DFT results

According to r2SCAN meta-GGA, MgScTa [I4mm] (on the lattice of MgScZr) has an average nearest-neighbor distance of 3.066 Å and an average Ta-site bond length (12 nearest neighbors) of 3.137 Å.
Experimentally, GaSb (F-43m) has a shear modulus of 34.2 GPa (isotropic average of measured elastic constants), a Young's modulus of 88 GPa (zincblende, isotropic polycrystal average), a C11 of 88.5 GPa (cubic, 298 K), a C12 of 40.4 GPa (cubic, 298 K) and a C44 of 43.22 GPa (single crystal, 300 K). At the r2SCAN meta-GGA level, zinc-blende GaSb [F-43m] shows a GH of 33.96 GPa, a Young's modulus (Voigt–Reuss–Hill average) of 84.06 GPa, an elastic tensor component C11 of 86.30 GPa, an elastic tensor component C12 of 36.93 GPa and an elastic tensor component C44 of 42.06 GPa.
According to GGA-PBEsol, VAu [P4/nmm] has a lowest Γ-point phonon frequency excluding acoustic modes (imaginary reported as negative) of 98.73 1/cm.
According to HSE06 hybrid DFT, ZrNbCSi [P-3m1] (on the lattice of ZrNbCGe) has a D(E) averaged from about 0.2 eV below to about 0.2 eV above EF of 0.290 states/eV per atom.
At the r²SCAN+rVV10 level, Mg6HgS6Se [R3m] shows a directional harmonic mean hole mass ⟨1/mh*⟩⁻¹ of 0.519 m_0.
According to HSE06 hybrid DFT, ScCuS2 [P3m1] (remark: without LO-TO splitting) has a highest optical phonon frequency at Γ of 369 1/cm.
At the GFN1-xTB (tight binding) level, In5NP3As [Imm2] (-3% strain along the [100] axis, no transverse cell relaxation) shows a strain energy of 7.297 meV per atom and a uniaxial tensile stress (negative in compression) of -3.218 GPa.
At the MACE-MPA-0 (machine-learned potential) level, HfTi2Au2NiAl3 [Amm2] shows a GH of 43.29 GPa, a Young's modulus (Voigt–Reuss–Hill average) of 117.3 GPa, a Poisson's ratio (Voigt–Reuss–Hill average) of 0.355, a longitudinal sound velocity vl (polycrystalline) of 4.625 km/s, an aggregate shear-wave velocity VS of 2.193 km/s and a Debye temperature ΘD from the average sound velocity of 288.2 K.
According to MS2, Ga4P2AsSb [P-42m] has an average volume per atom of 23 Å³/atom.
According to r2SCAN meta-GGA, BaCaAg2As2 [P-3m1] (-1% biaxial strain in the (11-20) plane) has a strain perpendicular to the (11-20) plane of 0.577 %.
According to optB88-vdW, TaPd [P4/mmm] (remark: without LO-TO splitting) has a highest optical phonon frequency at Γ of 174 1/cm.
According to r2SCAN meta-GGA, ZrTiAs2 [R-3m] has an average volume per atom of 19 Å³/atom.
According to HSE06 hybrid DFT, AgSbTe [C2/c] has a calculated Eg^dir of 0.855 eV.
According to DFT-LDA, GeTiO4 [Cmmm] has an average volume per atom of 10 Å³/atom.
At the GGA-PBEsol level, Y3BiO7 [Cmcm] shows a Debye temperature ΘD from the average sound velocity of 484.6 K.
According to SCAN, Mn3WV8 [P-4m2] (remark: doubtful) has a calculated band-gap energy of 0.0 eV.
According to r2SCAN meta-GGA, MgZn3Te4 [P-43m] ((110)-plane biaxial strain: +3%, cell clamped out of plane) has a static εr of 11.
Measurements on Gd2Si2O7 (P-1) at ambient pressure find a volume of 12.29 Å³/atom (diffraction). At the PET-OMat-S (machine-learned potential) level, Gd2Si2O7 [C2/m] (at a pressure of 10 GPa) shows an average volume per atom of 13 Å³/atom.
According to MN12-SX, SrN6 [Fddd] (at 5 GPa) has a calculated band-gap energy of 5.1 eV.
At the MACE-MPA-0 (machine-learned potential) level, TiIr2Ga [I4/mmm] (remark: without LO-TO splitting) shows a highest optical phonon frequency at Γ of 232 1/cm.
At the HSE06 hybrid DFT level, SrN3Br [P21/m] shows a calculated Eg^dir of 5.216 eV.
According to GFN1-xTB (tight binding), InGa3Al3As7 [R3m] has an average volume per atom of 23 Å³/atom.
At the GGA-PBEsol level, Ta2MoCO2 [Pm] shows an average volume per atom of 11 Å³/atom.
At the GGA-PBEsol level, Ga2Al2P3Sb [Amm2] shows a GH of 42.01 GPa, a Young's modulus (Voigt–Reuss–Hill average) of 105.9 GPa, a Poisson's ratio (Voigt–Reuss–Hill average) of 0.261, an empirically estimated Vickers hardness of 6.344 GPa and a longitudinal sound velocity vl (polycrystalline) of 5.841 km/s.
According to GGA-PBEsol, SrPtAs [P63/mmc] has a bulk resistivity × MFP, c direction of 71.89 10⁻¹⁶ Ω m².
At the GGA-PBEsol level, Ti2VMoN2 [Imm2] (uniaxial strain ∥ [001]: -3%) shows a lowest Γ-point phonon frequency excluding acoustic modes (imaginary reported as negative) of 171.4 1/cm.
According to r2SCAN meta-GGA, CaV2PdO8 [P-3] has an average volume per atom of 13 Å³/atom.
At the MACE-MPA-0 (machine-learned potential) level, KLi2SbS4 [I-42m] ([110], [001] shear strain component = +3%) shows a strain energy of 1.012 meV per atom and a shear stress component of 0.431 GPa.
At the PET-MAD-S 1.6 (machine-learned potential) level, Sr2PdPt [R3m] shows an E_f of -0.6 eV atom⁻¹.
According to SCAN+rVV10, Au2Sn [P4/nmm] has a D(E) averaged from about 0.2 eV below to about 0.2 eV above EF of 0.304 states/eV per atom.
At the GGA-PBEsol level, Cs2Pt3Se4 [Fmmm] shows a mean high-frequency relative permittivity of 7.127 and a mean long-wavelength refractive index of 2.670.
At the r2SCAN meta-GGA level, K2CaIBr3 [Cm] shows an average volume per atom of 35 Å³/atom.